DFT results

## MoCrB2 [Amm2]
HSE06 results
remark: without LO-TO splitting
highest zone-center phonon frequency: 794 cm⁻¹

## ZnSr3 [P4/mmm, No. 123]
vdW-DF2 results
density of states within about 0.2 eV of the Fermi level: 0.768 states/eV per atom
mean Fermi velocity: 3.763 10⁵ m/s
Drude plasma energy (mean over directions): 3.152 eV
Drude plasma energy (in the basal plane): 3.097 eV
Drude plasma energy (along c): 3.259 eV
resistivity times mean free path, ρλ (mean over directions): 26.53 10⁻¹⁶ Ω m²

## Ni3PdCd8 [Pm-3m], on the lattice of Ni3PdIn8
LDA (VWN) results
remark: doubtful
density of states within about 0.4 eV of the Fermi level: 0.459 states/eV per atom

## SnV3 [P4/mmm, No. 123]
r2SCAN results
volume: 15 Å³ per atom
experiment: SnV3 (Pm-3n): volume = 15.23 Å³/atom (diffraction)

## BaSbSi [P-6m2]
PET-OMat-S (machine-learned potential) results
volume: 32 Å³ per atom

## AlW2NbN4 [P3m1, No. 156]
HSE06 results
formation energy: -0.5 eV per atom

## D022 TaPt3 [I4/mmm]
PBEsol results
volume: 15 Å³ per atom
experiment: TaPt3 (Pmmn): volume = 15.39 Å³/atom (diffraction)

## Cd2Mg4Te3S3 [P1, No. 1]
r2SCAN results
remark: without LO-TO splitting
highest zone-center phonon frequency: 346 cm⁻¹

## Zn2Pt3Ta [P4/mmm, No. 123]
r2SCAN-L results
formation energy: -0.6 eV per atom

## KNa2POS3 [Cm]
r2SCAN results
static dielectric constant: 7

## AsPTe3 [P2/m]
rVV10 results
remark: doubtful: the cell and its end members may not have kept one structure
energy of mixing from As2Te3 and P2Te3 in the R-3m structure: 5.438 meV/atom

## ordered Mg0.5Cd0.5Se0.5Te0.5 [R3m, No. 160]
BEEF-vdW results
mean electron effective mass: 0.13 electron masses